- As₄S₃Te₃, 2D form: HSE06@PBE (remark: doubtful) ionization energy 6.06 eV
- L12 TiPd₃, biaxially strained by -1.2% in the (111) plane: HSE06 hybrid DFT theoretical band gap 0.00 eV
- C₁₀H₁₀Cl₂HgN₆O₂ [P1̄]: r²SCAN+rVV10+SOC volume 10.7 Å³ per atom; vs experimental value: volume 11.54 Å³/atom (298 K, diffraction)
- CdI2-type HfSe₂: vdW-DF2 volume 28.1 Å³ per atom